Li2ClF (space group P4/mmm)
functional: r2SCAN+D3(BJ)
remark: doubtful: it includes the strain energy of another functional's geometry
ΔHf: -2.48 eV atom⁻¹

FeSe (space group #129), atomically thin sheet, 4-layer
functional: rev-vdW-DF2
remark: doubtful
vacuum work function: 4.58 eV
experiment: FeSe (P4/nmm): work function = 5.05 eV (on the (001) face, by laser photoemission, on a cleaved crystal)

WMoSi4 (space group Cmmm), (010) surface, 7.8 Å film
functional: r2SCAN+rVV10
vacuum work function: 4.62 eV

InAlN2 (space group R-3m), neutral In vacancy, under -0.5% of biaxial strain in the (0001) plane (on the ordered crystal's own axes), 28-atom cell
functional: PBEsol
remark: doubtful: the moment doesn't fit the electron count, so bands are partly filled on this k-mesh
total magnetic moment per cell: 0.630 μB
maximum local spin moment: 0.047 μB

ordered Ga₀.₇₅Al₀.₂₅P₀.₇₅As₀.₂₅ (space group #160), V_P[0] (site 3 of 3), 32-atom supercell, referenced to the pure elements
functional: PBEsol
energy of formation: 3.22 eV

WTaS₂Se₂ (space group #156), V_S[0] (next to 3 W), cell size N_atoms = 24
functional: r2SCAN+D3(BJ)
N(E) within ~0.4 eV of EF: 0.377 states/eV per atom

PdCoSi₂ (001) (space group #4), thickness t = 9.2 Å
functional: r2SCAN
vacuum work function: 4.80 eV

Si₂GeN₄ (010) (space group #11), thickness t = 5.9 Å
functional: PBEsol
surface energy: 2.52 J m⁻²

ordered ZnSe₀.₅Te₀.₅ (11-20) (space group #160), thickness t = 6.2 Å
functional: HSE06@PBE
computed electronic band gap: 2.45 eV
experiment: bulk ZnSe0.5Te0.5 (alloy, F-43m): band gap = 2.3 eV

BiSbTe3, Sn substituting for Sb in a sheet, 1 in 4
functional: HSE03
remark: doubtful
vacuum work function: 5.01 eV

Ni₂MnGe₂ (space group #63)
functional: PBE
net magnetic moment μ: 0.74 Bohr magnetons per atom

Al₄CuRu (space group #166)
functional: MACE-MPA-0 (machine-learned potential)
ΔHf: -0.28 eV atom⁻¹

ScLuGa₂O₆ (space group #8)
functional: WC
remark: doubtful: it includes the strain energy of another functional's geometry
ΔHf: -2.79 eV atom⁻¹

Ni2B (space group I4/mcm), (101) surface, 6.5 Å film
functional: PBE
vacuum work function: 4.85 eV

Ge2Sc2Se5 (space group P-3m1), sheet, 2 layers
functional: HSE06
EA: 4.73 eV

ZrAsBr (space group #156)
functional: PBE+D3(BJ)
lattice parameter a: 3.763 Å
lattice parameter c: 6.183 Å
density: 5.387 g/cm3
mean NN distance: 2.682 Å
average interlayer distance d: 6.183 Å

Sn3SiO8 (space group P2)
functional: r2SCAN
CBM effective mass: 0.25 m_e

MnAs (100) (space group #62), thickness t = 5.4 Å
functional: PBEsol
vacuum work function: 4.67 eV

Bi₃ScO₄Se₂ (space group #38)
functional: SevenNet-0 (machine-learned potential)
ΔHf: -1.48 eV atom⁻¹

ScAl2InN4 (space group Pmmm)
functional: LDA
ΔHf: -1.13 eV atom⁻¹

In2GaAs3 (space group P3m1), Ge substituting for Ga (site 1 of 2), 1 in 6
functional: PBE
remark: doubtful
substitution energy: 0.86 eV

ordered Ta₀.₅Nb₀.₅C (11-20) (space group #187), thickness t = 7.4 Å
functional: BLYP
N(E) within ~0.2 eV of EF: 0.528 states/eV per atom

ordered In₀.₂₅Ga₀.₇₅Te₀.₃₇₅Se₀.₆₂₅ (space group #156)
functional: revPBE+D3(BJ)
remark: doubtful: it includes the strain energy of another functional's geometry
ΔHf: -0.44 eV atom⁻¹

Al₂InScO₆ (space group #146)
functional: SevenNet-l3i5 (machine-learned potential)
ΔHf: -2.69 eV atom⁻¹